First-principles data

Calculations on RuNiAl2 in P4/mmm ((110) in-plane biaxial strain of +2%) with PBE yield a density of electronic states g(E) within roughly 0.2 eV on either side of the Fermi level of 0.358 states/eV per atom and a mean Fermi speed of 5.212 10⁵ m/s.

Calculations on HfZrV2Si2Ge2 in Pmm2 (-0.75% [001] uniaxial strain) with PBEsol yield a maximum first-shell Zr–neighbour separation r_max of 2.939 Å and a ⟨ε⊥⟩ of 0.269 %.

With r²SCAN+D3(BJ), we obtain for Be4I5Br3 in P1 ((001) in-plane biaxial strain of -0.5%) an electron effective mass of 0.87 m_0.

Calculations on Na5LiS6 in Amm2 ((010) in-plane biaxial strain of +0.8%) with PBEsol yield a maximum first-shell S–neighbour separation r_max of 2.165 Å and a strain perpendicular to the (010) plane of -0.508 %.

Calculations on Nb3MoO8 in Cmmm with LDA (remark: doubtful) yield a formation energy per atom of -2.82 eV atom⁻¹.

With PBE, we obtain for GeSiS4 in I-4 (+3.6% uniaxial strain along [110], other dimensions held) an average nearest-neighbor distance of 2.171 Å, a minimum first-shell distance around S of 2.152 Å and a maximum first-shell S–neighbour separation r_max of 2.268 Å.

Calculations on AlB3N2Sb2 in R3m with revTPSS yield a density of electronic states g(E) within roughly 0.2 eV on either side of the Fermi level of 0.111 states/eV per atom.

Calculations on Cu2PbO2 in C2/c (+1.12% [001]/[010] shear strain) with PBEsol yield an electron effective mass of 0.39 m_0.

With WC, we obtain for SrCaNb2O6 in P4/mmm a density of electronic states g(E) within roughly 0.2 eV on either side of the Fermi level of 0.234 states/eV per atom.

Measurements on Fe0.5Pd0.5 (alloy, Fm-3m) find a saturation moment per atom of 1.586 μB. With PBEsol, we obtain for FePd (iron palladium) in R-3m a magnetic moment per atom of 1.60 μB per atom.

When ZrO2 (tetragonal, P42/nmc) at ambient pressure is measured, the band gap is 5.8 eV. With GW (G0W0 from PBEsol), we obtain for ZrO2 (zirconium oxide) in P42/nmc (under an applied pressure of 8 GPa) a calculated band gap of 5.69 eV.

With PBEsol, we obtain for LaBiFe2O6 in R3 ((0001) in-plane biaxial strain of -1.6%) a magnetic moment per atom of 0.60 μB per atom.

Calculations on Ca3AsPO8 in R3m (+3% axial strain along [11-20] at fixed cross-section) with HSE06@PBE yield a calculated band gap of 6.19 eV.

With PET-OMAD-S (machine-learned potential), we obtain for GeSiO4 in P-6m2 (under an applied pressure of 8 GPa) a volume per atom of 17.9 Å3/atom.

With PBE, we obtain for Pb2ZrTiO6 (lead zirconate titanate 50/50) in P4mm ((100) in-plane biaxial strain of -2.4%) a unit cell dimension c of 8.697 Å, a ρ_calc of 7.787 g cm⁻³, an average nearest-neighbor distance of 2.066 Å, a minimum first-shell distance around Pb of 2.488 Å, a maximum first-shell Pb–neighbour separation r_max of 2.554 Å and a strain perpendicular to the (100) plane of 1.883 %.

With PBEsol, we obtain for H2CuSiO4 in Pm (remark: doubtful) an electron effective mass of 3.85 m_0.